We ran HSE06 on Rb2NaHoF6 in #87 and found that its theoretical largest eigenvalue gap in the neighborhood of the Fermi level is 7.439 eV, its theoretical gap between the highest occupied and lowest unoccupied levels is 7.439 eV and its largest local spin magnetic moment μ_spin is 3.936 μB.
When Sc4GeO8 in #12 is calculated with HSE06, the shortest interatomic distance is 1.874 Å.
We ran HSE12 on a (101)-oriented slab of Ag2Cu3 (about 8 Å thick, with In for the outermost Ag) (remark: doubtful) and found that its work function is 4.06 eV.
When Pt2Pd8MgInGe2 in I4/mmm is calculated with LDA, the density of electronic states g(E) within roughly 0.4 eV on either side of the Fermi level is 0.619 states/eV per atom.
We ran WC on RbBe2F5 in #5 (remark: doubtful: it includes the strain energy of another functional's geometry) and found that its enthalpy of formation is -3.16 eV per atom.
When Bi4Se4ICl3 in #6 is calculated with r²SCAN+SOC (remark: doubtful: it includes the strain energy of another functional's geometry), the energy of mixing ΔE_mix (reference states: BiSeI and BiSeCl, both in space group Pnma) is 9.585 meV atom⁻¹.
We ran r²SCAN on the (100) facet of Ag2SnSTe2 in #36 (13.2 Å film) and found that its theoretical Eg (direct) is 0.592 eV.
When CaMn2Bi2 in #164 is calculated with r²SCAN, the largest local spin magnetic moment μ_spin is 4.448 μB. As measured, it has an ordered moment of 3.85 μB (trigonal CaAl2Si2-type, for Mn, neutron diffraction).
When the (110) facet of SrMg3Cu in #11 (8.1 Å film) is calculated with r²SCAN, the density of electronic states g(E) within roughly 0.2 eV on either side of the Fermi level is 0.588 states/eV per atom.
When a lead-for-indium substitution (site 2 of 4) in In4NAs3 in #4 (1 in 16) is calculated with HSE06, the theoretical largest eigenvalue gap in the neighborhood of the Fermi level is 0.227 eV and the theoretical gap between the highest occupied and lowest unoccupied levels is 0.000 eV.
When a scandium-for-hafnium substitution in Hf2Ge in #140 (1 in 16) is calculated with r²SCAN+SOC, the density of electronic states g(E) within roughly 0.4 eV on either side of the Fermi level is 0.455 states/eV per atom.
We ran HSE06 on Zn substituting for Ti in geikielite (MgTiO3) in R-3 (1 in 8) (remark: doubtful: it includes the strain energy of another functional's geometry) and found that its energy of substitution is 10.26 eV.
We ran r²SCAN on a bismuth-for-tellurium substitution (site 2 of 4) in BaCu6SeTe6 in #3 (1 in 12) and found that its unit-cell parameter a is 6.975 Å, its length of lattice vector b is 6.985 Å, its length of lattice vector c is 7.011 Å, its ⟨d⟩ from the doped site to its 3 NNs is 2.716 Å and its change in average atomic volume is 0.150 %.
We ran r²SCAN on a zinc-for-silicon substitution (site 2 of 2) in two-layer pseudowollastonite (calcium metasilicate) (1 in 6) and found that its total magnetization of the cell is 2 μB and its largest local spin magnetic moment μ_spin is 0.754 μB.
We ran r²SCAN on the (10-10) facet of Ti3Co2Cu3 in #189 (5.6 Å film) and found that its density of electronic states g(E) within roughly 0.2 eV on either side of the Fermi level is 1.056 states/eV per atom.
When the (101) surface of Co4PdAl5 in P4/mmm (8.3 Å film) is calculated with HSE06 (remark: doubtful: it includes the strain energy of another functional's geometry), the surface energy γ is 1.64 J/m2.